Simulation summary

Within PBE, LiAg$_2$Sb in Fm$\bar{3}$m, no. 225 is found to have a mass density of 7.36 g/cm³, a ΔE vs. competing phases of 23 meV atom⁻¹, an energy of cohesion of 2.55 eV per atom and a Fermi-level density of states of 0.11 per eV per atom. Within r2SCAN, Li2Fe4GeAs3 in P4mm is found to have a largest atomic magnetic moment of 2.78 Bohr magnetons, a net magnetization of 0.00 T, an absolute value of the spin polarization at E$_F$ of 0.0 % and a magnetic energy difference ΔE = E$_{other}$ − E$_{FM}$ (lowest-energy other order) of -121 meV per magnetic atom. LaBiNi$_2$O$_6$ in Pmc2$_1$, no. 26 was studied in r²SCAN+U, where its volume equals 11.4 Å³ per atom. Within r2SCAN, ScMg$_5$Au$_4$ in Pmn2$_1$, no. 31 is found to have a formation energy of -0.59 eV per atom. Within r²SCAN+rVV10, CdIn2S4 in Fd-3m is found to have a formation energy of -0.82 eV per atom. BaWO$_4$ in Cmcm, no. 63 was studied in r2SCAN, where its G equals 14 GPa and its tensile modulus equals 37 GPa. GdOs$_3$BeB in P6$_3$/mmc, no. 194 was studied in r2SCAN, where its mass density equals 14.93 g/cm³, its ΔE vs. competing phases equals 178 meV atom⁻¹, its energy of cohesion equals 6.58 eV per atom and its Fermi-level density of states equals 0.71 per eV per atom. Within r2SCAN, Y$_6$Co$_6$Ni$_{16}$Al in Fm$\bar{3}$m, no. 225 is found to have a formation energy of -0.29 eV per atom. KFe2P2 in I4/mmm (double counting: fixed, kelvin: 600) was studied in PBEsol+DMFT at 600 K with a fixed double counting, where its share of the density of states projected onto magnetic ions at the poorer gap edge in dynamical mean-field theory (0 if there is no gap or a wide band sets it) equals 0.0 %. La$_2$CuAuGa$_4$ in Amm2, no. 38 was studied in r2SCAN, where its total magnetic moment per atom equals 0.00 μ_B/atom. When Ba(BrO3)2 (C2/c) is measured, the volume is 17.99 Å³/atom (diffraction). Within r2SCAN, Ba(BrO$_3$)$_2$ in Fdd2, no. 43 is found to have a volume of 18.1 Å³ per atom. Pb2MnNbO6 in P1 was studied in PBE+U, where its mass density equals 8.13 g/cm³. CsKCuP in Ama2, no. 40 was studied in r2SCAN, where its mass density equals 3.68 g/cm³, its ΔE vs. competing phases equals 29 meV atom⁻¹ and its energy of cohesion equals 2.59 eV per atom. SrLu$_2$ZrO$_6$ in R3, no. 146 was studied in r2SCAN, where its mass density equals 7.42 g/cm³, its ΔE vs. competing phases equals 53 meV atom⁻¹ and its energy of cohesion equals 6.99 eV per atom. Within r²SCAN+rVV10, ThIF$_3$ in P2$_1$/m, no. 11 is found to have a formation energy of -3.65 eV per atom. TlHgF$_2$ in P4/nmm, no. 129 was studied in r²SCAN+rVV10, where its bulk modulus B$_0$ equals 31 GPa. Within r²SCAN+U, BiNiO(BO$_3$) in Pnma, no. 62 (remark: the magnetic order is undecided) is found to have a largest atomic magnetic moment of 1.70 Bohr magnetons, a net magnetization of 0.00 T and a magnetic energy difference ΔE = E$_{other}$ − E$_{FM}$ (lowest-energy other order) of 0.0 meV per magnetic atom. Within HSE06, ordered AgBr$_{0.5}$Cl$_{0.5}$ in P3m1, no. 156 is found to have a computed E$_g$^dir of 2.56 eV, a mass density of 4.66 g/cm³ and a ΔE vs. competing phases of 3 meV atom⁻¹. Within r²SCAN+rVV10, SrHgSe$_2$ in Pnma, no. 62 is found to have a formation energy of -1.28 eV per atom. Within HSE06, MgMnSe$_2$ in I$\bar{4}$2d, no. 122 is found to have a computed E$_g$^dir of 3.49 eV. TaRh$_3$H in Pm$\bar{3}$m, no. 221 was studied in r2SCAN, where its total magnetic moment per atom equals 0.00 μ_B/atom. Within PBEsol, ZnGa$_2$GeN$_4$ in I$\bar{4}$, no. 82 is found to have a direction-averaged CLTE (PBEsol, full QHA, T = 300 K) of 4.2 ppm/°C and a degree of cancellation of the positive part of the thermal expansion by negative-γ phonon modes at 300 K with the PBEsol functional of 3 %. BeCN$_2$ in I$\bar{4}$m2, no. 119 was studied in r2SCAN, where its mass density equals 2.15 g/cm³ and its energy of cohesion equals 5.79 eV per atom. Within r2SCAN, ThAsN in P4/nmm is found to have a total magnetic moment per atom of 0.00 μ_B/atom.